Calculated properties

| compound | space group | system | lab value | functional | remark | result |
|---|---|---|---|---|---|---|
| Ruddlesden-Popper Sr₃Cr₂O₇ | I4/mmm | - | - | HSE06 | - | net magnetic moment μ 0.0 Bohr magnetons per atom |
| β-Zn₃(PO₄)₂ | - | - | Zn3(PO4)2 (C2/c): volume = 12.80 Å³/atom (diffraction) | r²SCAN | - | atomic volume 12 Å3/atom |
| Cu₂BeSnTe₄ | I4̄ | - | - | HSE06 | - | ΔEf -0.3 eV per atom |
| MgO | Pm3̄m | - | MgO (Fm-3m): cohesive energy = 998.57 kJ/mol (standard enthalpy of atomisation at 298 K); MgO (periclase, Fm-3m): density = 3.6 g/cm³ (298 K) | r²SCAN | - | theoretical density 3.71 g/cm3; energy above the lowest-energy combination of other phases 810 meV/atom; cohesive energy Ec 4.44 eV per atom |
| NdPt₂B | P6₂22 | - | - | r²SCAN | 4f moments left out | net magnetic moment μ 0.0 Bohr magnetons per atom |
| Li₂Ga₂GeS₆ | Fdd2 | - | - | r²SCAN | - | static dielectric constant for point-charge screening 9.3 |
| A15 Ta₃Au | Pm3̄n | (111) surface | - | r²SCAN+rVV10 | - | surface energy γ 2.8 J m⁻² |
| Ta₅Ru₆Rh | Immm | (112) surface | - | r²SCAN | - | surface energy γ 2.7 J m⁻² |
| La₈Hf₁₅FeIr₁₆ | P4̄m2 | - | - | r²SCAN | - | maximum local magnetic moment 3.19 Bohr magnetons; saturation magnetization 0.00 T; spin polarization ratio at the Fermi energy (absolute value) 0.00 %; lowest energy among non-FM spin configurations, referenced to FM -8 meV per magnetic atom |
| LiTiCoGe | F4̄3m | - | - | r²SCAN | - | bulk modulus 151 GPa |
| ZrNb₂C₃ | Immm | - | - | PBEsol | - | modulus of elasticity in shear 204 GPa; elastic modulus (E) 496 GPa |
| AgScO₂ | P6₃/mmc | - | - | HSE06 | - | atomic volume 14 Å3/atom |